## LaOBr in #129
r2SCAN+rVV10 results
volume: 21 Å³ per atom
measured: volume = 21.07 Å³/atom (diffraction)

## Cs2GeI2Br2 in #42
r2SCAN+rVV10 results
formation energy: -1.3 eV per atom

## barium copper selenide BaCu2Se2 in #139
DFT (r2SCAN) results
density: 6.52 g/cm³
energy above competing phases: 28 meV/atom
cohesive energy: 4.00 eV/atom

## barium thallium germanide Ba5TlGe2 in #140
DFT (r2SCAN) results
largest atomic moment: 0.45 μB
magnetisation: 0.03 T
size of the spin polarisation at Fermi level: 62 %
lead of parallel spins over the best other order: 6 meV per magnetic atom

## YPd in Pm-3m, wavelength: 633, thickness: 10
DFT (PBE) results
redness a*: 4
yellowness b*: 16
chroma C*: 16
share of sunlight that a flat surface absorbs: 42 %
share of daylight that a film 10 nm thick passes: 49 %
width of the hyperbolic range of photon energy: 0.00 eV

## Rb2CrSe2 in Ibam, transition: Néel
r2SCAN linear response results
Curie-Weiss temperature by linear response: -644 K
magnon bandwidth by linear response: 79 meV
magnon speed by linear response: 38.7 km/s

## zirconium copper germanide ZrCuGe in #139
DFT (r2SCAN) results
formation energy: -0.6 eV per atom

## NaCl-type NdN
hybrid DFT (HSE06) results
remark: 4f levels left out
calculated least direct gap: 0.66 eV

## BaMg2N2 in P-3m1
DFT (r2SCAN) results
density: 4.52 g/cm³
energy above competing phases: 71 meV/atom
cohesive energy: 3.75 eV/atom

## MoTiHg3O2F8 in #1
r2SCAN with independent particles and HSE06's gap results
electronic permittivity by independent particles: 3.84
Abbe number: 8.8
spread of the onset of absorption between polarisations: 0.09 eV
absorption coefficient at 589 nm: 0.00 per μm

## Cs2MnVBr6 in Fm-3m, transition: Curie
r2SCAN+U+rVV10 fit to orders, Monte Carlo results
Curie temperature by the fit to orders: 46 K

## zirconium niobium nitride ZrNbN2 in #166
DFT (r2SCAN) results
calculated band gap: 0.0 eV

## Cs2SbCl6 in #141
a calculation of effective masses (r2SCAN on HSE06's structure, without spin-orbit coupling) results
mean hole mass: 3.06 mₑ
density-of-states mass of the electrons: 9.59 mₑ
electron mass in the lightest direction: 8.64 mₑ
electron mass in the heaviest direction: 37.28 mₑ
electrons' distance to the next band at their edge: 0.12 eV
density-of-states mass of the holes: 2.94 mₑ

## K2NaS3C3N3 in #161
hybrid DFT (HSE06) results
calculated least direct gap: 5.51 eV

## intermetallic Li13Pb3 in #166
DFT (r2SCAN) results
spin polarisation of the current, negative for the minority spin: 0.0 %
lowest plasma frequency of any direction: 2.61 eV
highest plasma frequency of any direction: 3.42 eV
resistivity times mean free path: 27.3 10⁻¹⁶ Ω m²
resistivity times mean free path, along the best axis: 24.2 10⁻¹⁶ Ω m²
resistivity times mean free path, along the worst axis: 37.0 10⁻¹⁶ Ω m²

## MgBe2Cl6 in C2/c
DFT (r2SCAN) results
formation energy: -1.8 eV per atom

## calcium niobium oxide CaNbO3 in #74
DFT (r2SCAN) results
net magnetic moment: 0.0 μB per atom

## intermetallic CuAl2 in #62, wavelength: 633, thickness: 10
DFT (r2SCAN) results
mean absorption of a small sphere in water from 700 to 1350 nm: 2.4 μm² per μm³
mean ε2 of the transitions between bands from 800 to 2500 nm: 47.5

## CsSb4F13 in #82
DFT (r2SCAN) results
calculated band gap: 5.2 eV

## SmSI-type HfNCl
HSE06+D3 results
calculated least direct gap: 3.65 eV
density: 7.66 g/cm³
energy above competing phases: -141 meV/atom
measured: smallest direct gap = 4.0 eV (powder, optical spectroscopy)

## Cs2HfB2O6 in #166
DFT (r2SCAN) results
electronic permittivity: 3.14

## MoSi2-type PdTi2
DFT (PBEsol) results
resistivity at 300 K of a square wire 8 nm wide: 26.8 μΩ cm

## NaAlSiO4 in P21/c
r2SCAN+rVV10 results
density: 2.47 g/cm³
energy above competing phases: 56 meV/atom
cohesive energy: 5.96 eV/atom
measured: NaAlSiO4 (carnegieite): density = 2.513 g/cm³ (X-ray density)

## Be4O13S3 in #219
r2SCAN+rVV10 results
net magnetic moment: 0.0 μB per atom